Calculated properties

Calculations on YSc2N3 (C2/m) (+1% biaxial strain in the (001) plane) with PBE0 yield a theoretical bandgap of 1.58 eV. Calculations on cubic Ni₄Sb₁₂Tb (Im3̄, no. 204) with DFT-PBE yield an a-axis lattice constant of 9.310 Å. With PBEsol+D3, we obtain for orthorhombic MgO₄SiZn (I2₁2₁2₁, no. 24) ([010], [100] shear strain component = +4.5%) an effective mass of electrons of 0.36 m_e. With SevenNet-l3i5 (machine-learned potential), we obtain for cubic AlCu₂Ni (Fm3̄m, no. 225) an elastic modulus C11 of 130.2 GPa, an elastic modulus C12 of 158.6 GPa and an elastic modulus C44 of 99.76 GPa. Calculations on trigonal Al₃GaIn₂N₆ (P31m, no. 157) (-2.4% uniaxial strain parallel to [0001]) with MACE-MPA-0+D3(BJ) (machine-learned potential) yield a strain energy per atom of 6.968 meV/atom and a tension-positive uniaxial stress of -7.461 GPa. Calculations on tetragonal ordered Cd₀.₅Hg₀.₅I₂ (P4̄m2, no. 115) with r2SCAN+D3(BJ) yield an effective mass of electrons of 0.26 m_e. Calculations on Hg2Cd4Se3Te3 (P3m1) with PET-MAD-S 1.6 (machine-learned potential) (remark: without LO-TO splitting) yield a maximum zone-center phonon frequency (no LO-TO splitting) of 186 cm⁻¹. With RPBE+SOC, we obtain for trigonal C₄Si₃Ti (P3m1, no. 156) a hole conductivity effective mass (directional harmonic mean) of 0.720 m_e. With HSE06@PBE, we obtain for monoclinic AlGaIn₂O₆ (Cm, no. 8) (+0.8% uniaxial strain parallel to [010]) a theoretical bandgap of 3.12 eV. With DFT-PBEsol, we obtain for L12 NiPt3 (Pm-3m) an atomic volume of 14.0 Å³ per atom. Calculations on CdNi2O4 (Fd-3m) (spins ferromagnetic) with DFT-HSE06 yield a theoretical bandgap of 0.00 eV. Calculations on LaMnCu (Imma) with MACE-MPA-0 (machine-learned potential) (remark: not the ground state) yield a Voigt–Reuss–Hill shear modulus of 16.52 GPa and a Young's modulus E in the Hill approximation of 45.15 GPa. Calculations on monoclinic ordered ZnSe₀.₄Te₀.₆ (C2/m, no. 12) with PET-OMAD-S (machine-learned potential) yield an enthalpy of formation of -0.26 eV atom⁻¹. With SevenNet-0 (machine-learned potential), we obtain for purple plague (Al₂Au) a Voigt–Reuss–Hill shear modulus of 18.05 GPa, a Young's modulus E in the Hill approximation of 51.26 GPa, an elastic modulus C11 of 125.7 GPa, an elastic modulus C12 of 97.68 GPa, an elastic modulus C44 of 21.37 GPa and a Poisson's ratio from the Hill-averaged bulk and shear moduli of 0.420. With DFT-PBEsol, we obtain for CuInW2O8 (P2) (-1% uniaxial strain along [001]) (remark: doubtful) a mean lateral strain ε_lat of 0.417 %. Calculations on orthorhombic tridymite (SiO2) (C2221) (-2% biaxial strain in the (001) plane) with DFT-PBE yield an atomic volume of 15.1 Å³ per atom. When unstrained SiO2 (C2221) is measured, the volume is 15.08 Å³/atom (diffraction). With PBE+D3(BJ), we obtain for a 2D sheet of CdO (biaxial in-plane strain ε = +1.2%) (remark: doubtful: the cell's symmetry or starting geometry may have kept it from a lower structure) a maximum phonon frequency at Γ (simulation cell) of 471.9 cm⁻¹, a strain energy per atom of 6.595 meV/atom and an average in-plane stress (tensile positive) of 0.116 N/m. Calculations on PtMoSe3Te (P3m1) with DFT-PBE (remark: doubtful: it includes the strain energy of another functional's geometry) yield an enthalpy of formation of -0.26 eV atom⁻¹. Calculations on tetragonal Al₂LuO₆Y (P4/mmm, no. 123) with SevenNet-l3i5 (machine-learned potential) yield a lowest Γ-point phonon frequency excluding acoustic modes (imaginary reported as negative) of -266.1 cm⁻¹. With DFT-PBE, we obtain for rhombohedral AuCuO₂ (R3̄m, no. 166) a mean density of states in a window of roughly ±0.2 eV centred on E_F of 0.507 states/eV per atom and a Fermi velocity averaged over the Fermi surface of 3.131 10⁵ m/s. With PBE+D3(BJ), we obtain for monoclinic CaCdI₄ (C2/m, no. 12) an enthalpy of formation of -1.41 eV atom⁻¹. Calculations on CoNiSn4 (P4/nmm) with DFT-r2SCAN (remark: doubtful: it includes the strain energy of another functional's geometry) yield an enthalpy of formation of -0.06 eV atom⁻¹. Calculations on cubic Ag₃Ta (Pm3̄m, no. 221) (+1.5% uniaxial strain parallel to [111]) with DFT (LDA) yield a mean density of states in a window of roughly ±0.2 eV centred on E_F of 1.898 states/eV per atom. Calculations on trigonal Al₂AsGaP₂ (P3m1, no. 156) (+1% uniaxial strain parallel to [112̄0]) with DFT-PBE yield an atomic volume of 21.9 Å³ per atom. With PET-OMat-S (machine-learned potential), we obtain for monoclinic ordered Ta₀.₅Nb₀.₅P (Cm, no. 8) a lowest Γ-point phonon frequency excluding acoustic modes (imaginary reported as negative) of 106.0 cm⁻¹. With DFT-PBE, we obtain for monoclinic AlN₆Sc₅ (C2/m, no. 12) (+1.6% (001) biaxial strain) an atomic volume of 11.3 Å³ per atom. With TASK, we obtain for half-Heusler GeNiTi (F4̄3m, no. 216) a theoretical bandgap of 0.86 eV. With DFT-PBE, we obtain for hexagonal As₄CdGeP₂ (P6̄m2, no. 187) (at 12 GPa) an atomic volume of 17.4 Å³ per atom. With DFT-PBE, we obtain for tetragonal Al₂GaInP₄ (P4̄2m, no. 111) (-3.6% uniaxial strain parallel to [001]) a strain energy per atom of 6.606 meV/atom and a tension-positive uniaxial stress of -2.528 GPa. With SevenNet-l3i5 (machine-learned potential), we obtain for tetragonal AlInPSb (P4̄m2, no. 115) (-2% uniaxial strain parallel to [100]) an atomic volume of 28.0 Å³ per atom. Calculations on Cu4NH (P-43m) with SevenNet-l3i5 (machine-learned potential) yield a lowest Γ-point phonon frequency excluding acoustic modes (imaginary reported as negative) of 20.08 cm⁻¹. Calculations on a sheet of Sn2BiNbO6 (+0.8% biaxial strain in its plane) with DFT-r2SCAN yield a mean distance to the closest neighbouring atom of 2.073 Å, a separation of the outermost nuclei along the surface normal of 4.354 Å, a smallest first-neighbour distance of tin of 2.161 Å and a longest center-to-vertex distance in the Sn coordination polyhedron of 2.161 Å.